| compound | symmetry | system | theory | remark | highest zone-center phonon [cm-1] | experimental value |
|---|---|---|---|---|---|---|
| CdAl7 | No. 123 | - | DFT-PBEsol | without LO-TO splitting | 304 | - |
| CrAl3 | No. 221 | - | DFT-PBE | without LO-TO splitting | 353 | - |
| HgZnS2 | No. 186 | - | r2SCAN+D3(BJ) | without LO-TO splitting | 345 | - |
| ScAlO3 (scandium aluminate) | No. 167 | - | DFT (r2SCAN) | without LO-TO splitting | 771 | - |
| WPb2 | No. 180 | on the lattice of WSn2 | MACE-MPA-0 (machine-learned potential) | without LO-TO splitting | 171 | - |
| CdCl2 (cadmium(II) chloride) | - | sheet | SevenNet-0 (machine-learned potential) | without LO-TO splitting | 196 | - |
| BCT-zinc(II) oxide | - | - | revPBE+D3(BJ) | without LO-TO splitting | 564 | ZnO (P63mc): highest zone-centre phonon = 552 cm⁻¹ (the silent B1 mode, at 10 K, by inelastic neutron scattering, on a single crystal) |
| hexagonal Li3P | P63/mmc | - | DFT (r2SCAN) | without LO-TO splitting | 492 | - |